Calculated properties

DFT (PBE) predicts that HfZr2Nb2O10 (#166) (+1% biaxial strain in the (0001) plane) has a strain energy Es of 1.527 meV/atom and an average in-plane normal stress (+ tensile, − compressive) of 2.291 GPa.
DFT (PBEsol) predicts that PbGeTi2O6 (#123) has a harmonic mean of the directional hole effective masses of 0.415 m0.
WC predicts that KBa2Ta3O9 (#164) has a volume per atom of 13.3 Å³/atom.
r²SCAN+rVV10 predicts that CoNi4Si10 (#166) (+1.5% uniaxial strain along [0001]) has an electronic density of states near the Fermi level (within about 0.4 eV) of 0.218 states/eV per atom.
DFT (PBEsol) gives ordered Si2.5Ge0.5C2 (#160) an a of 3.051 Å, a lattice constant c of 44.46 Å, a theoretical density of 3.630 g/cm^3, a ⟨dNN⟩ of 1.937 Å, a shortest C–neighbor distance in the first coordination shell of 1.867 Å and a longest C–neighbour distance in the first coordination sphere of 1.912 Å.
DFT (PBEsol) gives BiSbO4 (#14) (-4.5% biaxial strain in the (001) plane) a volume per atom of 14.2 Å³/atom. Measurements on unstrained BiSbO4 (C2/c) find a volume of 12.86 Å³/atom (293 K, diffraction).
DFT (PBE) predicts that Lu3Co11B4 (#191) has a total magnetic moment per atom of 0.38 μ_B/atom.
DFT (LDA) gives BiInSb2Te6 (#160) a formation energy of -0.18 eV/atom.
DFT (PBE) gives a sheet of WSSe (remark: doubtful) a work function φ of 4.77 eV.
PET-OMat-S (machine-learned potential) predicts that Al2PdAu (#225) has a bulk modulus K of 140 GPa.
MACE-MPA-0+D3(BJ) (machine-learned potential) gives MgI2O6 (#4) (+4.5% shear strain between [010] and [001]) a strain energy Es of 3.051 meV/atom and a τ_shear of 1.491 GPa.
DFT (PBEsol) gives Ga2BP3 (P3m1) a volume per atom of 17.2 Å³/atom.
DFT (r2SCAN) predicts that CoNbO2F2 (#15) has a maximum local spin moment of 2.190 Bohr magnetons.
DFT (PBE) gives TbCo8Si3 (#15) a volume per atom of 12.1 Å³/atom.
DFT (PBE) predicts that KPd2O3 (#166) (+1% biaxial strain in the (0001) plane, other dimensions held) has a ⟨dNN⟩ of 2.170 Å, a shortest K–neighbor distance in the first coordination shell of 2.712 Å and a longest K–neighbour distance in the first coordination sphere of 2.851 Å.
DFT (r2SCAN) gives ordered In1.5Ga0.5O3 (#146) an effective mass of electrons of 0.20 m0.